Simulation summary

V2PtNiSi4 [Pm, monoclinic] | PBE | density: 6.965 g/cc | mean nearest-neighbor separation: 2.383 angstrom | cell parameter a: 5.586 angstrom | unit-cell parameter b: 3.243 angstrom | lattice parameter c: 6.159 angstrom | conventional unit cell angle β: 90.63 deg
LaIrGe [I41md, tetragonal], -0.8% strain applied along the [001] axis | PBEsol | calculated band gap Eg: 0.00 eV [experiment: unstrained LaIrGe (tI12 (LaPtSi), I41md): band gap = 0 eV (a metal, no gap)]
Ge2BiSb3Se8 [C222, orthorhombic] | PET-MAD-S 1.6 (machine-learned potential) | volume: 26.8 Å^3/atom
CaSbO3 [Pm-3m, cubic] | SevenNet-l3i5 (machine-learned potential) | formation energy per atom: -1.81 eV atom⁻¹
Mg2ZnO3 [P-3m1, trigonal], +2% axial strain along [0001] at fixed cross-section | LDA | E_strained − E_unstrained: 3.929 meV atom⁻¹ | uniaxial normal stress (compression negative): 6.807 GPa
LaScTe3 [P3m1, trigonal], in the LaAlTe3 lattice | LDA | me*: 2.42 mₑ
SnGeC6 [P-42m] | PET-OMat-S (machine-learned potential) | volume: 9.6 Å^3/atom
MgLu2O4 [I4/mmm, tetragonal] | PBEsol | formation energy per atom: -3.10 eV atom⁻¹
SrFCl [F-43m, cubic] | LDA | volume: 21.3 Å^3/atom [experiment: SrFCl (P4/nmm): volume = 19.74 Å³/atom (diffraction)]
Lu2Ge2O5 [P-3m1] | PBE | me*: 0.36 mₑ
In2GaP3 [P3m1, trigonal] | r²SCAN | volume: 23.9 Å^3/atom
Rb6MnO4 [P63mc, hexagonal] | PBE+U | net spin moment: 0.00 μ_B/atom
ordered TiS1.75Se0.25 [Pm, monoclinic], in the Sn4S7Se lattice | HSEsol | calculated band gap Eg: 1.24 eV
Y2GaN3 [I4/mmm, tetragonal] | WC | Debye temperature from elastic wave velocities: 584.6 K
Ga3PAs2 [P3m1, trigonal], (0001) in-plane biaxial strain of +1.5%, no out-of-plane cell relaxation | HSE06@PBE (remark: doubtful: the k-mesh, or the interpolation on it, may be too coarse) | calculated Eg^dir: 1.018 eV
ScMnO3 [P63/mmc, hexagonal] | PBEsol | electronic DOS in a window of about ±0.2 eV centered on the Fermi energy: 0.134 states/eV per atom | electron spin polarization in an energy window around EF: -29.48 % | highest spin magnetic moment among all atomic sites: 3.404 μ_B [experiment: ScMnO3 (hexagonal, P63cm): ordered moment = 4 μB (for Mn, 4.2 K, approximate)]
ScBr2 [Fm-3m, cubic] | PBE | calculated band gap Eg: 0.00 eV
HgMg2SeTe2 [P3m1, trigonal], +2.4% (0001) biaxial strain | PBEsol | lowest optical-branch frequency at the BZ center (negative for an imaginary mode): 23.74 cm⁻¹
In2GaAlN4 [Cm] | revPBE | calculated Eg^dir: 0.773 eV
ordered CdHf0.5Zr0.5O3 [P4/mmm, tetragonal] | PBEsol | density: 7.253 g/cc | mean nearest-neighbor separation: 2.201 angstrom | cell parameter a: 5.761 angstrom | lattice parameter c: 4.074 angstrom | average distance from the Cd site to its 12 nearest neighbors: 2.881 angstrom
ordered MoS1.75Se0.25 [Cm, monoclinic], +1.5% strain applied along the [010] axis | GFN1-xTB (tight binding) (remark: doubtful: it relaxed to a cell whose proportions differ from the given one's by over 8%) | E_strained − E_unstrained: 1.643 meV atom⁻¹ | uniaxial normal stress (compression negative): 1.893 GPa
InGa3Sb4 [Amm2] | PBEsol | volume: 30.1 Å^3/atom
Zr3NiSi4 [Pm, monoclinic] | PBEsol | electronic DOS in a window of about ±0.2 eV centered on the Fermi energy: 0.504 states/eV per atom
Sr2NbSnO6 [P4/mmm], at 4 GPa | LDA | volume: 12.7 Å^3/atom
TiScAl2O6 [R3, rhombohedral] | revPBE | electronic DOS in a window of about ±0.2 eV centered on the Fermi energy: 0.472 states/eV per atom | electron spin polarization in an energy window around EF: 99.99 % | highest spin magnetic moment among all atomic sites: 0.859 μ_B
Pb2GaVO6 [P4/mmm, tetragonal], in the Pb2GaNbO6 lattice | vdW-DF-cx | calculated band gap Eg: 0.15 eV
ordered Si0.125Ge0.875 [P-43m, cubic], +2% (110) biaxial strain | MACE-MPA-0 (machine-learned potential) | lowest optical-branch frequency at the BZ center (negative for an imaginary mode): 80.31 cm⁻¹
B3AlN2Sb2 [P3m1, trigonal] | r²SCAN | electronic DOS in a window of about ±0.2 eV centered on the Fermi energy: 0.177 states/eV per atom
rutile-type manganese difluoride | HSE06 | calculated Eg^dir: 4.886 eV | highest spin magnetic moment among all atomic sites: 4.284 μ_B [experiment: band gap = 9.0 eV (rutile), ordered moment = 5 μB (rutile, for Mn)]
Hf2ZrNbO8 [P-4m2], +1.2% biaxial strain in the (001) plane | LDA (remark: doubtful: the average over energy may be far from the value at the Fermi level itself, and can even change the other way) | electronic DOS in a window of about ±0.4 eV centered on the Fermi energy: 0.254 states/eV per atom
ZrGeSiO6 [P2], on the lattice of TiGeSiO6 | PBEsol (remark: doubtful) | hole effective mass (harmonic mean over directions): 2.551 mₑ
indium(III) phosphide (InP) [P63mc, hexagonal], in the InAs lattice | HSE06 | calculated band gap Eg: 0.74 eV [experiment: InP (P63mc): band gap = 1.42 eV (nanostructure, 300 K, photoluminescence)]